{"formula": "Sr2MgWO6", "sg": "I4/m", "case": "-3% biaxial strain in the (001) plane, other dimensions held", "xc": "PBE0", "calculated min. direct gap [eV]": 5.303, "experiment": "unstrained Sr2MgWO6 (I4/m): optical gap = 3.6 eV (onset of absorption, approximate)"}
{"formula": "BaTiTe2H2", "sg": "Pmm2", "xc": "PBEsol", "calculated min. direct gap [eV]": 0.262}
{"formula": "SnSi6Ge7", "sg": "R3", "case": "+0.8% biaxial strain in the (0001) plane", "xc": "PBE0@PBE", "calculated min. direct gap [eV]": 2.425}
{"formula": "AlInS3", "sg": "Cm", "case": "-2% strain applied along the [010] axis", "xc": "GW (G0W0 from PBE)", "calculated min. direct gap [eV]": 2.702}
{"formula": "Zn6S3SeTe2", "sg": "P3m1", "xc": "TASK", "calculated min. direct gap [eV]": 1.552}
{"formula": "SeSn3Te2", "sg": "C2/m", "case": "+0.8% strain applied along the [010] axis", "xc": "mBJ", "remark": "doubtful: the gap is so narrow that the bands may be crossed or inverted", "calculated min. direct gap [eV]": 0.122}
{"formula": "SnGeO4", "sg": "Pmmm", "xc": "PBEsol", "calculated min. direct gap [eV]": 0.341}
{"formula": "Hf2LaNaO6", "sg": "I-42m", "xc": "WC", "calculated min. direct gap [eV]": 3.966}
{"formula": "GaLuO3", "sg": "R32", "xc": "r2SCANh", "calculated min. direct gap [eV]": 4.443}
{"formula": "GaAlN2", "sg": "P3m1", "case": "+1.5% uniaxial strain along [1-100]", "xc": "GW (G0W0 from PBE)", "calculated min. direct gap [eV]": 3.993}
{"formula": "4H-CSi", "xc": "HSE06", "calculated min. direct gap [eV]": 4.404, "experiment": "CSi (cubic, F-43m): smallest direct gap = 6.0 eV (300 K)"}
{"formula": "AuBr", "case": "sheet", "xc": "PBEsol", "calculated min. direct gap [eV]": 0.322}
{"formula": "AlN", "sg": "F-43m", "xc": "PBEsol+D3(BJ)", "calculated min. direct gap [eV]": 4.185, "experiment": "AlN (F-43m): smallest direct gap = 5.93 eV (film, spectroscopic ellipsometry)"}
{"formula": "wurtzite GeSi", "sg": "P63mc", "xc": "HSE06", "calculated min. direct gap [eV]": 1.111}
{"formula": "CaLa3As3S", "sg": "P-6m2", "xc": "HSE06", "calculated min. direct gap [eV]": 1.354}
{"formula": "ZrSnS4", "case": "sheet", "xc": "HSE06", "calculated min. direct gap [eV]": 1.841}
{"formula": "Ba4O15PbSn5", "sg": "P4/mmm", "xc": "PBE0@PBE", "calculated min. direct gap [eV]": 3.762}
{"formula": "BGeLiO4", "sg": "I-4", "case": "(001) biaxial strain, ε = -1.2%", "xc": "HSE06@PBE", "calculated min. direct gap [eV]": 6.986}
{"formula": "Ge3N8Zr3", "sg": "R-3m", "xc": "mBJ", "calculated min. direct gap [eV]": 2.511}
{"formula": "O3SrTi", "sg": "R3m", "xc": "PBEsol", "calculated min. direct gap [eV]": 2.428, "experiment": "O3SrTi (cubic perovskite, Pm-3m): smallest direct gap = 3.77 eV (single crystal, 300 K, spectroscopic ellipsometry)"}
{"formula": "In3Al2P3As2", "sg": "Cm", "case": "+0.75% biaxial strain in the (001) plane", "xc": "PBEsol", "calculated min. direct gap [eV]": 0.868}
{"formula": "AlCu2GaO4", "sg": "Imm2", "case": "(001) plane strained biaxially by +1%, remaining dimensions unchanged", "xc": "r²SCAN", "calculated min. direct gap [eV]": 1.715}
{"formula": "MoO6W", "sg": "P4mm", "case": "(001) biaxial strain, ε = -1.5%", "xc": "PBEsol0", "calculated min. direct gap [eV]": 1.877}
{"formula": "AlGaInP3", "sg": "P3m1", "xc": "GW (G0W0 from LDA)", "calculated min. direct gap [eV]": 1.624}
{"formula": "CdS3SeZn3", "sg": "Pm", "case": "(001) biaxial strain, ε = +0.5%", "xc": "HSE06@PBE", "calculated min. direct gap [eV]": 2.692}
{"formula": "Al4SSeTe2", "case": "2D sheet", "xc": "r²SCAN", "calculated min. direct gap [eV]": 1.727}
{"formula": "ZrHfO4", "sg": "P-4m2", "xc": "GW (G0W0 from PBE)", "calculated min. direct gap [eV]": 5.905}
{"formula": "cubic perovskite Br3CsSn", "case": "(110) biaxial strain, ε = -1%", "xc": "r²SCAN", "calculated min. direct gap [eV]": 0.572}
{"formula": "HfO4Ti", "sg": "P-4m2", "xc": "PW91", "calculated min. direct gap [eV]": 2.440}
{"formula": "LiGaO2", "sg": "Pna21", "xc": "HSE06@PBE", "calculated min. direct gap [eV]": 5.025, "experiment": "band gap = 5.2 eV"}
{"formula": "Bi2PCl2I", "case": "sheet", "xc": "HSE06", "calculated min. direct gap [eV]": 1.941}
{"formula": "InGaAl2O6", "sg": "Cm", "case": "+1.5% uniaxial strain along [001]", "xc": "HSE06@PBE", "calculated min. direct gap [eV]": 4.529}